WCaSe2O2 in I41 by optB88-vdW -> volume per atom 20.2 Å³ per atom
ScPt2Sn in P63/mmc by GGA-PBEsol -> volume per atom 18.3 Å³ per atom; vs lab value: ScPt2Sn (Fm-3m): volume = 17.28 Å³/atom (diffraction)
LaTlTe2 in R3m by WC -> volume per atom 37.0 Å³ per atom
InTa in P213 by r²SCAN -> volume per atom 20.0 Å³ per atom
Sc2S3 in C2/m, -1.5% uniaxial strain along [010] by DFT-LDA -> volume per atom 19.7 Å³ per atom
Ti2HfSiO8 in Cmm2, pressurized to 4.5 GPa by GGA-PBEsol -> volume per atom 10.0 Å³ per atom
δ′-NbN in P63/mmc by DFT-LDA -> volume per atom 10.3 Å³ per atom; vs lab value: volume = 10.55 Å³/atom (diffraction)
Ge2Si5C in Pmm2 by SOGGA -> volume per atom 17.7 Å³ per atom
InZnSm2 in P4/mmm by HSE (remark: doubtful: the cells may be in different spin or electronic states, so their differences needn't come from the stated change) -> volume per atom 30.4 Å³ per atom
ZnCu2Zr in Fm-3m by PET-OMAD-S (machine-learned potential) -> volume per atom 14.3 Å³ per atom; vs lab value: volume = 14.75 Å³/atom (diffraction)
ordered PdIn0.75Ga0.25Sn in P-43m by GGA-PBEsol -> volume per atom 21.3 Å³ per atom
ordered Sr0.5Ca0.5YAu2Zn2 in C2/m, under biaxial strain of -1.2% in the (001) plane by GGA-PBEsol -> volume per atom 21.3 Å³ per atom
ordered Zn0.5Hg0.5TiO3 in R3 by HSE -> volume per atom 11.2 Å³ per atom
Pt2Cu5Ni in I4/mmm, -2% biaxial strain in the (100) plane by PET-OMAD-S (machine-learned potential) -> volume per atom 11.9 Å³ per atom
ZnAgIn in P-6m2 by GGA-PBEsol -> volume per atom 18.8 Å³ per atom
Rh2O3(II)-type In2O3 by PBE0-1/3 -> volume per atom 12.1 Å³ per atom; vs lab value: In2O3 (R-3c): volume = 12.61 Å³/atom (diffraction)
wurtzite CdS in P63mc by GGA-PBEsol -> volume per atom 24.7 Å³ per atom; vs lab value: volume = 25.12 Å³/atom (diffraction)
ordered K0.5Na0.5MgP in P4mm by r²SCAN -> volume per atom 23.2 Å³ per atom
Lu6TeS12 in R-3 by r²SCAN -> volume per atom 22.7 Å³ per atom
Zr4CN in Cmmm by r2SCAN+D3(BJ)-ATM -> volume per atom 16.5 Å³ per atom
ordered Sn0.5Ge0.2Si0.3 in R3m, pressurized to 3 GPa by GFN1-xTB (tight binding) -> volume per atom 26.1 Å³ per atom
SiMoO5 in C2/c by HSE -> volume per atom 12.7 Å³ per atom
InGa5Al2O12 in P1 by MACE-MPA-0 (machine-learned potential) -> volume per atom 10.3 Å³ per atom
RhNa2 in Fm-3m, pressurized to 2 GPa by CHGNet 0.3.0 (machine-learned potential) -> volume per atom 23.9 Å³ per atom
Ga5IrHf in P4/mmm by r2SCAN+SOC -> volume per atom 16.8 Å³ per atom
FeN in I4/mmm by GGA-PBEsol -> volume per atom 8.0 Å³ per atom; vs lab value: FeN (F-43m): volume = 9.99 Å³/atom (diffraction)
FeRuSrGe2 in F222 by HSE -> volume per atom 18.7 Å³ per atom
ordered Mg0.5Cd0.5Se0.5S0.5 in Pmm2 by r2SCAN+D4 -> volume per atom 20.2 Å³ per atom
In2GaZnAu4Ba2 in C222, under biaxial strain of +1% in the (001) plane by r²SCAN -> volume per atom 24.8 Å³ per atom
Hg4SnSe5 in I-4 by r²SCAN -> volume per atom 31.1 Å³ per atom
ordered Sr0.5Ca0.5Mg2PAs in Cm by GGA-PBEsol -> volume per atom 22.8 Å³ per atom
SnCuYSe2S in Cc, under biaxial strain of +1.2% in the (100) plane by r2SCAN+rVV10 -> volume per atom 23.7 Å³ per atom